When a (110) slab of Ca2Sn2AsP [P4mm, #99] (11.8 Å slab) is calculated with DFT (r2SCAN), the DOS within ~0.2 eV of E_F is 0.261 states/eV per atom. When a (100) slab of Nb2Rh [I4/mcm, #140] (12.4 Å slab) is calculated with DFT (PBEsol), the specific surface energy is 2.62 J/m2. When Pb substituting for Ta in 1T-TaS2 [P-3m1] (11.1% Pb) is calculated with rVV10 (remark: doubtful: the cells may differ in a second way, such as a distortion that only some of them made, so their differences needn't come from the stated change), the DOS within ~0.4 eV of E_F is 0.411 states/eV per atom. When VInF3 [Pm-3m, #221] is calculated with PBEsol+DMFT, the largest long-lived d-shell local moment in the paramagnetic state is 2.950 μ_B and the highest instantaneous on-site magnetic moment of the d electrons is 2.990 μ_B. When a (100) slab of VGeSb [P4/nmm, #129] (5.4 Å slab) is calculated with hybrid DFT (HSE06), the calculated band gap E_g is 0.00 eV. We ran DFT (r2SCAN) on Cd_In (next to 4 S) in In6Se3S5 [R3m, #160] (on 1 of 12 sublattice sites) and found that its ΔE_sub is -0.84 eV. We ran hybrid DFT (HSE06) on V_C× (site 1 of 6) in Nb3WSi2C6 [P3m1, #156] (calculated in a cell of 36 atoms) and found that its DOS within ~0.4 eV of E_F is 0.344 states/eV per atom. We ran BEEF-vdW on a neutral Cd vacancy (site 5 of 5) in Cd5ZnS6 [Pm] (24-atom cell) (remark: doubtful: the moment doesn't fit the electron count, so bands are partly filled on this k-mesh) and found that its net μ_spin per cell is 1.6 μ_B and its maximum spin magnetic moment on a single atom is 0.257 μ_B. When Rb2TiBrCl5 [I4mm, #107] is calculated with DFT (PBEsol) (remark: doubtful), the CBM effective mass is 2.08 m₀. When CsO3Cl (R3m) is measured, the formation enthalpy is -395.8 kJ/mol, or -0.8204 eV/atom (single crystal, 298 K). We ran DFT (r2SCAN) on CsO3Cl [R3m, #160] and found that its E_form is -0.85 eV/atom. We ran DFT (PBEsol) on a (10-11) slab of Ir3Sn4 (≈7 Å thick, Sn → Si substitution at the outermost Sn sites) and found that its average distance from each atom to its closest neighbor is 2.499 angstrom, its separation of the outermost nuclei along the surface normal is 4.777 angstrom and its nearest-neighbour separation between a substitutional atom and the host film is 2.428 angstrom. We ran DFT (PBEsol) on Ti5PtZn2 [I4/mmm] and found that its E_form is -0.35 eV/atom. When V_Si× (site 1 of 3) in Ge3Si3N8 [Cc, #9] (28-atom cell, μ_i = μ_i(pure element)) is calculated with hybrid DFT (HSE06) (remark: doubtful: it includes the strain energy of another functional's geometry), the formation energy is 12.53 eV. We ran DFT (PBEsol) on a (100) film of Y2HfGa2 (about 14 Å thick (on the ordered crystal's own axes), with Pb for the outermost Ga) and found that its DOS within ~0.2 eV of E_F is 1.092 states/eV per atom. When BaAu2SnSeS3 [P1, #1] is calculated with hybrid DFT (HSE06), the average volume per atom is 28.1 A^3/atom. When V_Sn× in Sc4Sn3 [I-43d, #220] (calculated in a cell of 28 atoms) is calculated with DFT (PBEsol), the DOS within ~0.4 eV of E_F is 0.889 states/eV per atom. When a (110) slab of FePt4Pd4 [I4/mmm, #139] (11.6 Å slab) is calculated with DFT (r2SCAN), the average distance from each atom to its closest neighbor is 2.685 angstrom, the film thickness (nucleus to nucleus) is 9.660 angstrom and the minimum atomic pair distance r_min is 2.659 angstrom. We ran DFT (r2SCAN) on Zr substituting for Ta in AgTaO3 [R-3c] (1 in 8) and found that its cell length a is 5.528 angstrom, its c is 13.87 angstrom, its ⟨d_NN⟩ (dopant site, 6-fold coordination) is 2.087 angstrom and its per-atom volume change ΔV/V_0 is 0.702 %. In experiments on SnS (orthorhombic (GeS-type, Pnma)), the ionisation energy is 4.87 eV ((100) face, XPS secondary cut-off). We ran MS0 on a (100) slab of SnS [I4/m, #87] (5.5 Å slab) and found that its ionization potential (IP) is 5.06 eV. When La_Y in Mg3Y3RhCuZn [P3, #143] (on 1 of 9 sublattice sites) is calculated with DFT (r2SCAN), the ΔE_sub is 0.17 eV. We ran hybrid DFT (HSE06) on S_i× in HgZn5S6 [P3m1, #156] (calculated in a cell of 48 atoms) and found that its calculated maximum gap around the Fermi energy is 2.371 eV and its calculated E_LUMO − E_HOMO is 2.371 eV. We ran hybrid DFT (HSE06) on a (010) slab of LaCu2F6 [C2/m, #12] (6.1 Å slab) and found that its E_vac − E_CBM is 4.74 eV. When Cd_Ag (next to 12 Ag) in PtAg4 [R-3m, #166] (on 1 of 28 sublattice sites) is calculated with PET-MAD-S 1.6 (machine-learned potential), the ΔE_sub is -0.20 eV. When a (100) slab of Mg3MnO4 [I4/mmm, #139] (6.4 Å slab) is calculated with r2SCAN+rVV10 (remark: not the ground state), the maximum spin magnetic moment on a single atom is 4.315 μ_B. When Ba2Cu3VS6 [C2/c] is calculated with B3PW91, the calculated maximum gap around the Fermi energy is 1.945 eV and the calculated E_LUMO − E_HOMO is 1.945 eV. When V_Mg× in Mg2NiAl3 [P63/mmc, #194] (36-atom cell, μ_i = μ_i(pure element)) is calculated with BEEF-vdW (remark: doubtful: it includes the strain energy of another functional's geometry), the formation energy is 1.33 eV. We ran DFT (r2SCAN) on Hg2SeTe [R3m, #160] and found that its cell length a is 4.514 angstrom and its c is 44.16 angstrom. When V_Nb× (site 5 of 7) in TaNb15 [Cmmm, #65] (calculated in a cell of 32 atoms) is calculated with DFT (r2SCAN), the DOS within ~0.4 eV of E_F is 1.347 states/eV per atom. When a (0001) slab of V3Se4 [P63/m, #176] (6.6 Å slab) is calculated with DFT (r2SCAN), the DOS within ~0.2 eV of E_F is 0.835 states/eV per atom. We ran DFT (PBEsol) on a (110) film of MgPtIn (about 11 Å thick, with Cd for the outermost In) and found that its work function φ is 3.98 eV. We ran hybrid DFT (HSE06) on Sc4P3Se [Pm-3m, #221] and found that its average volume per atom is 18.9 A^3/atom. We ran hybrid DFT (HSE06) on the (100) surface of CaNiO3 [I4/mcm] (5.0 Å film) and found that its ionization potential (IP) is 6.11 eV.